Task: estimate the PET-OMat-S (machine-learned potential) result for B4W (space group Immm, orthorhombic).
Answer: bulk modulus B0 269 GPa
In experiments on B4W (hexagonal hP10, P63/mmc), the bulk modulus is 262.5 GPa (single crystal, 295 K, single-crystal X-ray diffraction under pressure to 54 GPa).

Q: What does PET-OMat-S (machine-learned potential) give for Fe2Ni5Pd5 (space group Pmmm, orthorhombic) (superlattice with 1/1 periodicity)?
A: The bulk modulus B0 is 146 GPa.

Task: estimate the DFT-r2SCAN result for HfTiCr4 (space group Pmma) (2 + 2 superlattice).
Answer: bulk modulus B0 206 GPa

Task: estimate the MACE-MPA-0 (machine-learned potential) result for CuInPtZr (space group P42/mmc, tetragonal).
Answer: bulk modulus B0 138 GPa

Q: What does PET-OMat-S (machine-learned potential) give for AlFe2GaIr2Ti2 (space group P-4m2, tetragonal) (superlattice with 1/1 periodicity)?
A: The bulk modulus B0 is 200 GPa.

Q: What does DFT-PBEsol give for Ru3Ta4W (space group P4/mmm, tetragonal)?
A: The bulk modulus B0 is 271 GPa.

Q: What does PET-MAD-S 1.6 (machine-learned potential) give for HgIn4SSeTe (space group Pm, monoclinic) (superlattice with 2/2 periodicity)?
A: The bulk modulus B0 is 38 GPa.

Q: What does DFT-PBEsol give for CoFePt6 (space group Fm-3m, cubic) (superlattice with 1/1 periodicity)?
A: The bulk modulus B0 is 259 GPa.

Q: What does PET-OMAD-S (machine-learned potential) give for Y4CdPdAg2 (space group P4/nmm) (2 + 2 superlattice)?
A: The bulk modulus B0 is 73 GPa.

Q: What does SevenNet-0 (machine-learned potential) give for Nb3Zn (space group Pm-3n, cubic)?
A: The bulk modulus B0 is 153 GPa.

Task: estimate the DFT-PBEsol result for Ge2LuY (space group Pmma, orthorhombic) (superlattice with 1/1 periodicity).
Answer: bulk modulus B0 90 GPa

Q: What does DFT (LDA) give for B2In (space group P6/mmm, hexagonal)?
A: The bulk modulus B0 is 129 GPa.

Task: estimate the DFT-r2SCAN result for AgAuFrKTe2 (space group P-3m1, trigonal) (superlattice with 2/2 periodicity).
Answer: bulk modulus B0 28 GPa

Q: What does SevenNet-0 (machine-learned potential) give for MnNNi (space group P2/m, monoclinic) (superlattice with 1/1 periodicity)?
A: The bulk modulus B0 is 175 GPa.

Task: estimate the PBEsol+D3(BJ) result for wurtzite CGe (space group P63mc, hexagonal).
Answer: bulk modulus B0 176 GPa

Q: What does MACE-MPA-0 (machine-learned potential) give for CaO3SrV (space group P2/m, monoclinic) (superlattice with 1/1 periodicity) (remark: not the ground state)?
A: The bulk modulus B0 is 119 GPa.

Task: estimate the r²SCAN+D3(BJ) result for 1T-PtSe2 (space group P-3m1).
Answer: bulk modulus B0 46 GPa

Task: estimate the DFT-PBEsol result for wurtzite SZn.
Answer: bulk modulus B0 79 GPa
Experiment gives it a bulk modulus of 76 GPa (single crystal).

Task: estimate the PET-OMAD-S (machine-learned potential) result for CaLaTe2 (space group P4/mmm).
Answer: bulk modulus B0 49 GPa

Task: estimate the PET-OMat-S (machine-learned potential) result for HfZrN2 (space group P63/mmc).
Answer: bulk modulus B0 237 GPa

Task: estimate the MACE-MPA-0 (machine-learned potential) result for Cu3Ni3Ta2 (space group P-6m2, hexagonal).
Answer: bulk modulus B0 171 GPa

Q: What does PET-OMat-S (machine-learned potential) give for Cu4Ge2SSe4Te (space group Cm, monoclinic) (superlattice with 1/1 periodicity)?
A: The bulk modulus B0 is 59 GPa.

Q: What does PET-OMat-S (machine-learned potential) give for AuCuHf2Sc4 (space group Pmmm, orthorhombic) (superlattice with 1/1 periodicity)?
A: The bulk modulus B0 is 81 GPa.

Q: What does DFT-PBEsol give for BaCo2Fe2P4Sr (space group C222, orthorhombic) (superlattice with 1/1 periodicity)?
A: The bulk modulus B0 is 103 GPa.